Simulation summary

(0001) Fe7Co2 surface (space group P-3m1, no. 164), 14.6 Å film; r²SCAN+rVV10; surface energy per unit area: 3.43 J m-2
(100) La2ScGe2 surface (space group P4/mbm, no. 127), 14.9 Å film; hybrid DFT (HSE06); calculated energy band gap: 0.00 eV
AlSiO3, (10-10) thin film, about 8 Å thick (on the ordered crystal's own axes), with Te for the outermost O; rVV10; E_vac − E_CBM: 3.05 eV
Co2PdNi (space group P-6m2, no. 187); vdW-DF2; net spin moment: 1.11 μ_B/atom
Sc3GaAl2N6 (space group P3m1, no. 156); hybrid DFT (HSE06); calculated width of the largest electronic gap close to EF: 4.053 eV; calculated energy of the lowest unoccupied state relative to the highest occupied state: 4.053 eV
Ti2Pd2InSb (space group Fdd2, no. 43), substitutional cadmium on the indium site, 1 in 4; hybrid DFT (HSE06) (remark: doubtful: the moment doesn't fit the electron count, so bands are partly filled on this k-mesh); calculated width of the largest electronic gap close to EF: 0.393 eV; calculated energy of the lowest unoccupied state relative to the highest occupied state: 0.000 eV; total magnetization of the cell: 0.503 μB; largest single-site spin moment (m_max): 0.225 μB
(101) Ti3Nb2Ru5 surface (space group P4/mmm, no. 123), 12.0 Å film; hybrid DFT (HSE06); electronic density of states near the Fermi level (within about 0.2 eV): 0.227 states/eV per atom
(110) Ba3MgAg2 surface (space group P4/mmm, no. 123), 11.4 Å film; HISS; electronic density of states near the Fermi level (within about 0.2 eV): 0.960 states/eV per atom
La2Cu2O5 (space group C2/m, no. 12); DFT-PBEsol; cell volume per atom: 13.8 Å3/atom; vs measured: La2Cu2O5 (Pbam): volume 12.53 Å³/atom (diffraction)
InSb4Te7 (space group P-3m1, no. 164), neutral tellurium vacancy (site 4 of 4), 36-atom cell; DFT (LDA); electronic density of states near the Fermi level (within about 0.4 eV): 0.307 states/eV per atom
(111) Mg2RuH6 surface (space group Fm-3m, no. 225), 15.2 Å film; vdW-DF-C09; E_vac − E_VBM: 5.34 eV
Ca4H3F5 (space group P-43m, no. 215); hybrid DFT (HSE06); ΔEf: -2.77 eV atom⁻¹
ordered Hg0.5Zn0.5Se, (100) thin film, about 11 Å thick ({10-10} on the underlying hexagonal axes), with S for the outermost Se; HSEsol; E_vac − E_CBM: 4.49 eV
wurtz-kesterite Ag2FeSiS4; DFT-PBEsol; electronic density of states near the Fermi level (within about 0.4 eV): 0.327 states/eV per atom; spin polarisation near the Fermi level: -90.07 %; largest single-site spin moment (m_max): 3.074 μB
rock-salt YSb (space group Fm-3m), (001) surface, 12.2 Å film; DFT (r2SCAN); electronic density of states near the Fermi level (within about 0.2 eV): 0.072 states/eV per atom
magnesium silicide (space group P4/nmm, no. 129), neutral interstitial oxygen, 24-atom cell, Mg-rich; MACE-MPA-0 (machine-learned potential); defect formation energy: -3.95 eV
Co4NiAl3 (space group R3m, no. 160); PET-OMat-S (machine-learned potential); Hill-averaged shear modulus GH: 70.48 GPa; E_Hill: 181.9 GPa; elastic modulus C11: 233.0 GPa; elastic modulus C12: 109.6 GPa; elastic modulus C13: 76.83 GPa; elastic modulus C33: 310.6 GPa
Ba2TaO4 (space group I4/mmm, no. 139); DFT-PBEsol; electronic density of states near the Fermi level (within about 0.4 eV): 0.333 states/eV per atom
Ba2Sc2CuAgSe6 (space group Pm, no. 6); AM05+U; calculated energy band gap: 0.62 eV
CaTi2O4 (space group Cmcm, no. 63), substitutional hafnium on the calcium site, 1 in 6; DFT (LDA); electronic density of states near the Fermi level (within about 0.4 eV): 0.480 states/eV per atom
NaH2S2O4 (space group C2, no. 5); hybrid DFT (HSE06); calculated width of the largest electronic gap close to EF: 5.223 eV; calculated energy of the lowest unoccupied state relative to the highest occupied state: 5.223 eV
Nb2C (space group P-3m1), Au substituting for Nb, 1 in 18; DFT-PBEsol; substitution energy: 2.34 eV
(100) Rh3Al surface (space group I4/mmm, no. 139), 7.6 Å film; BEEF-vdW; vacuum work function: 5.02 eV
ordered Cs0.5Na0.5C (space group Pbcm, no. 57), substitutional nitrogen on the carbon site (5-fold site), 1 in 16; hybrid DFT (HSE06) (remark: doubtful: it includes the strain energy of another functional's geometry); substitution energy: -0.38 eV
Ni7Cu5 (space group Pmm2, no. 25), substitutional aluminum on the nickel site (site 3 of 5), 1 in 21; HSE12s (remark: doubtful: the run may have ended in a false, metastable or unconverged electronic or spin state); electronic density of states near the Fermi level (within about 0.4 eV): 0.227 states/eV per atom; spin polarisation near the Fermi level: -8.88 %; total magnetization of the cell: 19.06 μB; largest single-site spin moment (m_max): 1.035 μB
WIrRhAl (space group I4/mmm, no. 139); DFT (r2SCAN); mass density: 14.98 g/cm^3; mean nearest-neighbor separation: 2.610 Å; a: 4.002 Å; c-axis length: 14.00 Å; mean bond length at the Rh site for 12-fold coordination: 2.717 Å; mean bond length at the Ir site for 12-fold coordination: 2.717 Å
(0001) Mg2RuIn surface (space group P63/mmc, no. 194), 8.3 Å film; PBEsol+DMFT; maximum dynamically screened moment of a d shell in the paramagnetic state: 0.114 μB; instantaneous d-shell moment (maximum over sites): 1.366 μB; quasiparticle mass enhancement: 1.140
(101) Ti2Rh4Ni2B surface (space group I4/mmm, no. 139), 17.7 Å film; hybrid DFT (HSE06) (remark: doubtful: it includes the strain energy of another functional's geometry); surface energy per unit area: 2.40 J m-2
In5GaAl4P6Sb4 (space group Cm); SG4; E_mix (ref. In3Al2P3Sb2 and Ga3Al2P3Sb2, both R3m): 10.46 meV atom⁻¹
LaRu2In2B (space group P4/mmm), neutral He interstitial, 24-atom cell, from the pure elements; MACE-MPA-0 (machine-learned potential); defect formation energy: 0.43 eV
magnesium orthogermanate (space group Fddd, no. 70); vdW-DF2; calculated energy band gap: 3.38 eV; vs measured: Mg2GeO4 (spinel, Fd-3m): optical gap 5.1 eV (film, spectroscopic ellipsometry)
Zr4ZnN3 (space group P63/mmc); DFT-PBEsol; electronic density of states near the Fermi level (within about 0.4 eV): 0.424 states/eV per atom